Simulation summary

With HSEsol, we obtain for SnGe₈Si₃ (Cm, #8) a calculated largest energy gap near the Fermi level of 0.632 eV and a calculated ε(lowest unoccupied) − ε(highest occupied) of 0.632 eV. Calculations on Gd_Ta (site 1 of 2) in BiTaO₄ (P-1, #2) (substituted fraction x = 1/4) with HSE yield a calculated largest energy gap near the Fermi level of 2.125 eV, a calculated ε(lowest unoccupied) − ε(highest occupied) of 1.984 eV, a net magnetic moment of the simulation cell (spin only) of 7 μ_B and a highest spin magnetic moment among all atomic sites of 6.904 μ_B. In experiments on undoped BiTaO4 (P-1), the band gap is 2.77 eV (powder, UV-visible diffuse reflectance). Calculations on Bi_Fe in Cs₃FeBr₅ (I4/mcm, #140) (substituted fraction x = 1/4) with B1WC (remark: doubtful) yield a calculated largest energy gap near the Fermi level of 1.864 eV. Calculations on Te_S (site 1 of 2) in 4H-ZnS (P6₃mc, #186) (substituted fraction x = 1/16) with HSE yield a calculated largest energy gap near the Fermi level of 2.727 eV and a calculated ε(lowest unoccupied) − ε(highest occupied) of 2.727 eV. In the lab, undoped ZnS (4H, P63mc) shows a band gap of 3.85 eV. Calculations on V_Al⁰ in ScGa₂AlN₄ (Cmmm, #65) (periodic cell with 32 atoms) with HSE yield a calculated largest energy gap near the Fermi level of 1.077 eV and a calculated ε(lowest unoccupied) − ε(highest occupied) of 0.000 eV. With HSE, we obtain for Mnᵢ⁰ in CaMnF₆ (P312, #149) (periodic cell with 24 atoms) (remark: doubtful) a calculated largest energy gap near the Fermi level of 2.507 eV. Calculations on ordered GaAs₀.₆₂₅Sb₀.₃₇₅ (P-4, #81) with HSE yield a calculated largest energy gap near the Fermi level of 0.940 eV and a calculated ε(lowest unoccupied) − ε(highest occupied) of 0.940 eV. Calculations on Cl_Se (next to 1 Si and 1 Sn) in SnGe₂SiSe₈ (P2, #3) (substituted fraction x = 1/16) with HSE yield a calculated largest energy gap near the Fermi level of 0.941 eV, a calculated ε(lowest unoccupied) − ε(highest occupied) of 0.941 eV, a net magnetic moment of the simulation cell (spin only) of 1 μ_B and a highest spin magnetic moment among all atomic sites of 0.219 μ_B. Calculations on S_Cl in Ba₄SbTe₂Cl (I4/mmm, #139) (substituted fraction x = 1/5) with r²SCAN yield a calculated largest energy gap near the Fermi level of 1.006 eV and a calculated ε(lowest unoccupied) − ε(highest occupied) of 0.000 eV. With AK13, we obtain for a neutral H interstitial in GeSiO4 (I41md) (48-atom cell) a calculated largest energy gap near the Fermi level of 4.083 eV and a calculated ε(lowest unoccupied) − ε(highest occupied) of 0.000 eV. Calculations on InGa₃Al₄As₈ (C2, #5) with HSE yield a calculated largest energy gap near the Fermi level of 1.664 eV and a calculated ε(lowest unoccupied) − ε(highest occupied) of 1.664 eV. Calculations on ordered Ge₀.₁₂₅Si₀.₈₇₅ (Pmma, #51) with HSE yield a calculated largest energy gap near the Fermi level of 1.096 eV and a calculated ε(lowest unoccupied) − ε(highest occupied) of 1.096 eV. Calculations on Al_As⁰ in InAl₄AsSb₄ (R3m, #160) (periodic cell with 70 atoms) with HSE (remark: doubtful: the k-mesh, or the interpolation on it, may be too coarse) yield a calculated largest energy gap near the Fermi level of 0.245 eV and a net magnetic moment of the simulation cell (spin only) of 2 μ_B. Calculations on Te_Mo in SrMoO₄ (C2/c, #15) (substituted fraction x = 1/4) with BEEF-vdW yield a calculated largest energy gap near the Fermi level of 3.119 eV and a calculated ε(lowest unoccupied) − ε(highest occupied) of 3.119 eV. Calculations on Sb_Se (4-fold site) in CaY₂Se₄ (P2/m, #10) (substituted fraction x = 1/16) with r2SCAN0 yield a calculated largest energy gap near the Fermi level of 1.588 eV, a calculated ε(lowest unoccupied) − ε(highest occupied) of 1.588 eV, a net magnetic moment of the simulation cell (spin only) of 1 μ_B and a highest spin magnetic moment among all atomic sites of 0.463 μ_B. With HSE, we obtain for Ca_Sc in Sc₃IrO₆ (R-3, #148) (substituted fraction x = 1/12) a calculated largest energy gap near the Fermi level of 2.643 eV, a calculated ε(lowest unoccupied) − ε(highest occupied) of 0.801 eV, a net magnetic moment of the simulation cell (spin only) of 1 μ_B and a highest spin magnetic moment among all atomic sites of 0.691 μ_B.